Computed values

We ran PET-OMat-S (machine-learned potential) on ordered Sn0.25Si0.75 in P3m1 and found that its bulk modulus is 68 GPa.
We ran revPBE on RuAlO3 in Pm-3m (remark: not the ground state) and found that its bulk modulus is 170 GPa.
We ran PET-OMat-S (machine-learned potential) on PtNi5Si3 in Amm2 (remark: doubtful: it relaxed to a cell whose proportions differ from the given one's by over 8%) and found that its bulk modulus is 188 GPa.
When ordered In0.25Ga0.75Se in P3m1 is calculated with LDA, the bulk modulus is 37 GPa.
We ran PET-OMAD-S+D3(BJ) (machine-learned potential) on TaNaSeS in P-6m2 and found that its bulk modulus is 83 GPa.
We ran MACE-MPA-0 (machine-learned potential) on Pb2Sr2As3Cl3 in Cm and found that its bulk modulus is 23 GPa.
When BaMg2Pb in P4/mmm is calculated with PET-MAD-S 1.6 (machine-learned potential), the bulk modulus is 27 GPa.
We ran MACE-MPA-0 (machine-learned potential) on Hf2GeO6 in P-3m1 and found that its bulk modulus is 232 GPa.
We ran PET-OMat-S (machine-learned potential) on HfNb2Si6 in C222 and found that its bulk modulus is 160 GPa.
When barium aluminum niobate in Fm-3m is calculated with AM05, the bulk modulus is 176 GPa.
We ran PBE on CdSnF4 in R-3m and found that its bulk modulus is 81 GPa.
We ran SevenNet-l3i5 (machine-learned potential) on ordered Sn0.5Si0.5O2 in Cmmm and found that its bulk modulus is 216 GPa.
We ran PET-OMat-S (machine-learned potential) on manganese gallate in Fd-3m and found that its bulk modulus is 157 GPa.
We ran r2SCAN on In2PSb in P-4m2 and found that its bulk modulus is 53 GPa.
We ran PET-OMat-S (machine-learned potential) on Cr3ZrN4 in Cmmm and found that its bulk modulus is 210 GPa.
We ran PET-OMat-S (machine-learned potential) on Al3PAs2 in Imm2 (on the lattice of Ga3PAs2) and found that its bulk modulus is 69 GPa.
When MoTiN2 in P-6m2 is calculated with PET-OMAD-S (machine-learned potential), the bulk modulus is 297 GPa.
We ran PBEsol on ordered Mg0.5Zn0.5Se in P3m1 and found that its bulk modulus is 55 GPa.
We ran SevenNet-0 (machine-learned potential) on AgPdNi2Si4 in Pm (remark: doubtful: it relaxed to a cell whose proportions differ from the given one's by over 8%) and found that its bulk modulus is 131 GPa.
Experimentally, GaSb (F-43m) has a bulk modulus of 57 GPa (zincblende). We ran r2SCAN on zinc-blende GaSb in F-43m and found that its bulk modulus is 52 GPa.
We ran PET-OMat-S (machine-learned potential) on NaSbTe2 in P3m1 and found that its bulk modulus is 16 GPa.
As measured, Al (Fm-3m) has a bulk modulus of 70 GPa (approximate). We ran PET-OMAD-S (machine-learned potential) on aluminum in Fm-3m and found that its bulk modulus is 82 GPa.
When PbGe5 in P3m1 is calculated with MACE-MPA-0 (machine-learned potential), the bulk modulus is 56 GPa.
When Sn3TiS3Se5 in P3m1 is calculated with MACE-MPA-0+D3(BJ) (machine-learned potential), the bulk modulus is 31 GPa.
We ran PBE+U+D3(BJ) on Cu2InAlO4 in P-3m1 and found that its bulk modulus is 138 GPa.
When Sn2Ni3Mn3 in P4mm is calculated with PET-OMat-S (machine-learned potential), the bulk modulus is 96 GPa.
We ran PET-OMat-S+D3(BJ) (machine-learned potential) on NbF5 in I4/m (on the lattice of BiF5) and found that its bulk modulus is 15 GPa.
When MoW2O9 in Cmmm is calculated with MACE-MPA-0 (machine-learned potential), the bulk modulus is 159 GPa.
When NbAs (tetragonal, I41md) is measured, the bulk modulus is 180 GPa (high-pressure XRD). We ran MACE-MPA-0+D3(BJ) (machine-learned potential) on niobium arsenide in I4_1md (at the lattice parameters of NbP) and found that its bulk modulus is 346 GPa.
When AuPdCoFe in Pmmm is calculated with SevenNet-0 (machine-learned potential), the bulk modulus is 160 GPa.
Measurements on CrNbO4 (alloy, P42/mnm) find a bulk modulus of 180 GPa. When chromium niobate in Cmmm is calculated with PET-OMat-S (machine-learned potential), the bulk modulus is 196 GPa.
We ran PBE on WMo3N4 in C2/m and found that its bulk modulus is 354 GPa.